DFT results

formula & symmetry & system & theory & remark & result & lab value \\
\hline
CaEuZr2O6 & Pmn21 & - & r2SCAN & - & formation energy per atom -3.58 eV atom⁻¹ & - \\
Mn3Ni2Al & P4/mmm, no. 123 & - & r2SCAN & - & volume per atom 12.9 Å3/atom & - \\
Tl3Mo2Br9 & P1, no. 1 & - & r2SCAN+rVV10 & - & volume per atom 29.7 Å3/atom & - \\
L21 Pd2ZrAl & - & - & r2SCAN & - & mismatch between the occupied Pd d states and those of Cu 0.55 eV & - \\
FeCl4 & I-42m, no. 121 & - & r2SCAN+U+rVV10 & - & theoretical energy band gap 0.00 eV & - \\
YCu3Al4O12 & Im-3, no. 204 & - & r2SCAN, harmonic & - & min. optical phonon freq. at Γ (DFT-r2SCAN, neg. if imag.) 156 cm^-1; r2SCAN wavenumber of the highest optical mode at Γ excluding the non-analytical term 697 cm^-1; lowest r2SCAN vibrational frequency among modes that double the unit cell (negative for an imaginary mode) 127 cm^-1; r2SCAN most negative phonon frequency (0 if no imaginary modes) 0 cm^-1; highest phonon frequency calculated with r2SCAN 741 cm^-1; phonon DOS centroid (r2SCAN) 441 cm^-1 & - \\
AgF2 & C2/m, no. 12 & spin-unpolarized & r2SCAN & - & volume per atom 15.1 Å3/atom & AgF2 (Pbca): volume 13.59 Å³/atom (diffraction) \\
CuCr2S4 & P2/m, no. 10 & - & PBE & - & volume per atom 18.1 Å3/atom & CuCr2S4 (Fd-3m): volume 16.86 Å³/atom (diffraction) \\
Pb2MnSiO6 & C2/c, no. 15 & - & r2SCAN+U & - & volume per atom 13.4 Å3/atom & - \\
trigonal ZrMo2O8 & P-3m1, no. 164 & - & HSE06 & - & theoretical minimum direct band gap 4.78 eV; ρ_calc 3.50 g/cm^3; decomposition energy ΔEd (compound minus competing phases) -45 meV per atom & ZrMo2O8 (monoclinic, C2/c): density 4.771 g/cm³ (powder, X-ray density, X-ray diffraction) \\
Cs2UO4 & I4/mmm, no. 139 & - & HSE06 & - & volume per atom 20.9 Å3/atom & - \\
Ti2FeRh5B2 & P4/mbm, no. 127 & compare: mixture & RPBE against the same mixture & - & RPBE reaction energy for formation from the competing phases 58 meV per atom & - \\
Ba2PbWO6 & P2_1/c, no. 14 & - & r2SCAN & - & formation energy per atom -2.55 eV atom⁻¹ & - \\
Cs3Mn2O6 & R3m, no. 160 & - & r2SCAN+U & the magnetic order is undecided & magnetic moment 0.00 μB/atom & - \\
monoclinic NaSbS2 & - & carriers: both & a calculation of masses (PBEsol's bands fitted to HSE06's, with spin-orbit coupling) & - & HSE06 minimum direct CB1–CB2 splitting near the CBM 0.00 eV; average effective mass of holes with the HSE06 hybrid functional 0.38 m_e; HSE06 hole effective mass along the lightest direction 0.26 m_e; largest principal hole effective mass (HSE06) 0.85 m_e; HSE06 hole DOS mass 0.40 m_e; assured hole DOS mass mdh calculated with the HSE06 hybrid functional 0.40 m_e & - \\
LiBaBi & P4/nmm, no. 129 & - & r2SCAN & - & volume per atom 32.8 Å3/atom & - \\